Calculated properties

| crystal | space group | system | functional | remark | result | lab value |
|---|---|---|---|---|---|---|
| trigonal W₂MoReS₈ | P3m1 | -1.2% strain applied along the [112̄0] axis | PBE+D3(BJ) | - | average DOS within approximately ±0.4 eV of the Fermi level 0.245 states/eV per atom; E_strained − E_unstrained 1.529 meV per atom; stress along the uniaxial loading direction (positive for tension) -2.374 GPa | - |
| hexagonal Mo₄AlC₃ | P6₃/mmc | using the Nb₄AlC₃ cell parameters | r²SCAN | - | average DOS within approximately ±0.4 eV of the Fermi level 0.600 states/eV per atom | - |
| trigonal Li₆CdIn₅ | P3m1 | under biaxial strain of -0.8% in the (0001) plane | PBEsol | doubtful | average DOS within approximately ±0.4 eV of the Fermi level 0.142 states/eV per atom | - |
| CuMnSb | I-4m2 | +1% biaxial strain in the (001) plane | PBEsol | - | average DOS within approximately ±0.4 eV of the Fermi level 0.330 states/eV per atom; max. atomic spin moment ms 4.203 μ_B | unstrained CuMnSb (cubic, F-43m): ordered moment 3.9 μB (for Mn, 4.2 K) |
| Ag9InSn2 | P-6m2 | +2.4% biaxial strain in the (11-20) plane | PBEsol | - | average DOS within approximately ±0.4 eV of the Fermi level 0.313 states/eV per atom | - |
| cubic K₃W₄S₁₂ | Im3̄m | 8 GPa | r²SCAN | - | average DOS within approximately ±0.4 eV of the Fermi level 0.358 states/eV per atom | - |
| monoclinic LiV₂O₄ | P2₁/m | -4.5% strain applied along the [001] axis | PBE+rVV10L | - | average DOS within approximately ±0.4 eV of the Fermi level 0.516 states/eV per atom; near-EF spin polarization 92.46 %; max. atomic spin moment ms 1.391 μ_B | - |
| hexagonal ordered Ta₀.₅Nb₀.₅C | P6̄m2 | P6̄m2 ordering, 25% unlike pairs | rev-vdW-DF2 | - | average DOS within approximately ±0.4 eV of the Fermi level 0.753 states/eV per atom | - |
| monoclinic Ti₆CN₅ | P2/m | +1.5% strain applied along the [010] axis | LDA | doubtful: the average over energy may be far from the value at the Fermi level itself, and can even change the other way | average DOS within approximately ±0.4 eV of the Fermi level 0.395 states/eV per atom | - |
| magnetite (Fe₃O₄) | Fd3̄m | - | r²SCAN+rVV10 | - | average DOS within approximately ±0.4 eV of the Fermi level 0.475 states/eV per atom; near-EF spin polarization -72.98 %; max. atomic spin moment ms 3.789 μ_B | ordered moment 3.82 μB (single crystal, for Fe, 298 K, A (tetrahedral) site, 1.2% Ti, room temperature uncertain) |
| cubic V₃Al₂N | P4₁32 | under biaxial strain of +2% in the (001) plane | revPBE | - | average DOS within approximately ±0.4 eV of the Fermi level 0.630 states/eV per atom | - |
| monoclinic Ti₄TaW₃C₄ | Cm | - | r²SCAN | - | average DOS within approximately ±0.4 eV of the Fermi level 0.602 states/eV per atom | - |
| orthorhombic Co₃PdSi₈ | Pmmm | - | PBEsol | - | average DOS within approximately ±0.4 eV of the Fermi level 0.284 states/eV per atom | - |
| orthorhombic NbW₃Te₈ | Pmm2 | - | optB88-vdW | - | average DOS within approximately ±0.4 eV of the Fermi level 0.377 states/eV per atom | - |
| rhombohedral Hf₆TiC₇ | R3̄m | - | PW91 | - | average DOS within approximately ±0.4 eV of the Fermi level 0.156 states/eV per atom | - |
| Ni4Ag5Sn3 | P3m1 | on the lattice of Ni4Cu5Sn3 | PBEsol | - | average DOS within approximately ±0.4 eV of the Fermi level 0.412 states/eV per atom | - |
| trigonal Ti₃Mo₃Al₂C₄ | P3m1 | 5 GPa | PBEsol | - | average DOS within approximately ±0.4 eV of the Fermi level 0.404 states/eV per atom | - |
| trigonal HfMoSe₄ | P3̄m1 | under biaxial strain of +1.5% in the (0001) plane | r²SCAN+rVV10 | - | average DOS within approximately ±0.4 eV of the Fermi level 0.145 states/eV per atom | - |
| orthorhombic TiHf₂NbO₈ | Pmmm | - | LDA | doubtful | average DOS within approximately ±0.4 eV of the Fermi level 0.297 states/eV per atom | - |
| orthorhombic IrMoO₅ | Pmma | - | PBEsol | - | average DOS within approximately ±0.4 eV of the Fermi level 0.362 states/eV per atom | - |
| orthorhombic MoW₂S₉ | Cmmm | 1 GPa | PBEsol | - | average DOS within approximately ±0.4 eV of the Fermi level 0.584 states/eV per atom | - |
| hexagonal W₃AlC₂ | P6₃/mmc | -2.4% strain applied along the [0001] axis | r²SCAN | - | average DOS within approximately ±0.4 eV of the Fermi level 0.640 states/eV per atom | - |
| trigonal ordered Sn₀.₂₅Si₁.₂₅Ge₀.₅C | P3m1 | (101̄0) in-plane biaxial strain of +1.5%, no out-of-plane cell relaxation | r²SCAN | - | average DOS within approximately ±0.4 eV of the Fermi level 0.131 states/eV per atom; E_strained − E_unstrained 6.523 meV per atom; mean in-plane stress (negative in compression) 4.818 GPa | - |
| monoclinic ordered MoSe₀.₇₅Te₁.₂₅ | Pm | under biaxial strain of +2% in the (001) plane | PBE | - | average DOS within approximately ±0.4 eV of the Fermi level 0.367 states/eV per atom | - |
| Ru2Co2NiSi10 | R3m | +2% biaxial strain in the (0001) plane | r²SCAN | - | average DOS within approximately ±0.4 eV of the Fermi level 0.349 states/eV per atom; E_strained − E_unstrained 10.37 meV per atom; mean in-plane stress (negative in compression) 5.684 GPa | - |
| BaMoO3 | C2/m | on the lattice of BaBiO3 | PBEsol | - | average DOS within approximately ±0.4 eV of the Fermi level 0.482 states/eV per atom; near-EF spin polarization -5.68 % | - |
| trigonal Ni₆AuCu₂Sn₃ | P3̄m1 | under biaxial strain of +2% in the (0001) plane | PW91 | - | average DOS within approximately ±0.4 eV of the Fermi level 0.562 states/eV per atom | - |
| rhombohedral CaTi₄S₈ | R3̄m | -2% strain applied along the [112̄0] axis | PBE | - | average DOS within approximately ±0.4 eV of the Fermi level 0.449 states/eV per atom; E_strained − E_unstrained 3.308 meV per atom; stress along the uniaxial loading direction (positive for tension) -2.409 GPa | - |
| rhombohedral Bi | R3̄m | - | PW91 | doubtful | average DOS within approximately ±0.4 eV of the Fermi level 0.181 states/eV per atom | - |
| Ruddlesden–Popper Sr₃Co₂O₅Cl₂ | - | under biaxial strain of -1% in the (001) plane | PBEsol | - | average DOS within approximately ±0.4 eV of the Fermi level 0.551 states/eV per atom; near-EF spin polarization -66.43 %; E_strained − E_unstrained 1.799 meV per atom; mean in-plane stress (negative in compression) -1.900 GPa | - |
| trigonal Hf₃SiNb₂N₆ | P3̄m1 | +1.5% strain applied along the [112̄0] axis | revPBE | - | average DOS within approximately ±0.4 eV of the Fermi level 0.335 states/eV per atom | - |
| half-Heusler MnPdSb | F-43m | spins alternating (111) planes | AM05 | - | average DOS within approximately ±0.4 eV of the Fermi level 0.535 states/eV per atom; max. atomic spin moment ms 4.187 μ_B | MnPdSb (F-43m): ordered moment 3.95 μB (for Mn, XMCD sum rules) |